DFT results

| Formula | Symmetry | Case | experimental value | Method | Remark | Result |
|---|---|---|---|---|---|---|
| TaNbC2 | P-6m2 | (11-20) surface, 7.4 Å film | - | GGA-PBE | - | E_surf 2.3 J m-2 |
| GeO2 | I41/amd | (001) surface, 9.1 Å film | - | rigid-ion Morse (force field) | - | E_surf 1.6 J m-2 |
| GeSiO4 | Cmmm, No. 65 | (100) face, thickness t = 6.1 Å | - | PBE0@PBE | - | CBM depth below vacuum 3.9 eV |
| Cd12S9Te2Se | P31m, No. 157 | - | - | GGA-PBEsol | doubtful: the gap is so narrow that the bands may be inverted | conduction-band effective mass 0.08 m₀ |
| ScAgBr4 | P2/m, No. 10 | nanosheet, layer number N = 1 | - | PBE+D3(BJ) | - | average nearest-neighbor distance 2.680 angstrom; thickness between the outermost atoms 3.207 angstrom; lattice constant a 3.897 angstrom; lattice parameter b 7.055 angstrom |
| β-zirconium nitride chloride | - | nanosheet, layer number N = 1 | - | r2SCAN+D3(BJ) | - | cleaving energy 0.3 J m-2 |
| InGaP2 | Cm, No. 8 | - | InGaP2 (phase not stated): band gap = 1.8 eV | PBE0@PBE | - | calculated max. energy gap near EF 1.806 eV; calculated gap between the highest occupied and lowest unoccupied levels 1.806 eV |
| FePTe3 | C2/m, No. 12 | nanosheet, 2-layer-thick film | - | r2SCAN meta-GGA | doubtful | density of electronic states g(E) within roughly 0.2 eV on either side of the Fermi level 0.284 states/eV per atom |
| alpha-strontium disilicide | - | - | Debye temperature = 380 K (polycrystal, from elastic constants, quoted from Hashimoto et al.) | PET-MAD-S 1.6 (machine-learned potential) | - | isotropic aggregate VP 5.255 km/s; polycrystalline shear wave velocity 2.725 km/s; elastic-constant Debye temperature TD 318.1 K |
| Mo2Se3Te | - | nanosheet | - | HSE06 hybrid DFT | - | ionization potential (IP) 5.6 eV |
| TiS2 | P-3m1 | - | formation enthalpy = -407 kJ/mol (powder, thermochemical tables of Kubaschewski et al.) | PBE+D3(BJ) | - | heat of formation -1.4 eV atom⁻¹ |
| Nb | I4/mmm | W substituting for Nb, under +1.5% of biaxial strain in the (001) plane, 1 in 32 | - | r2SCAN+SOC | doubtful: it includes the strain energy of another functional's geometry | substitution energy E_sub 0.0 eV |
| NdCo2Ge2 | I4/mmm, No. 139 | (101) face, thickness t = 7.3 Å | - | GGA-PBEsol | not the ground state | average nearest-neighbor distance 2.413 angstrom; film thickness measured between the outermost atomic centers 6.442 angstrom; shortest interatomic contact 2.230 angstrom |
| CoCuAl | F-43m, No. 216 | - | - | GGA-PBEsol | - | lattice constant a 5.465 angstrom |
| ε-Au3In | - | - | - | SevenNet-0 (machine-learned potential) | doubtful: it relaxed to a cell whose proportions differ from the given one's by over 8% | heat of formation -0.1 eV atom⁻¹ |
| TiSi2C3 | P6_3mc, No. 186 | point defect N_C (next to 4 Si), doped with 5.56% nitrogen | - | GGA-PBEsol | doubtful | total magnetic moment per cell 0.441 Bohr magnetons; highest spin magnetic moment among all atomic sites 0.057 Bohr magnetons |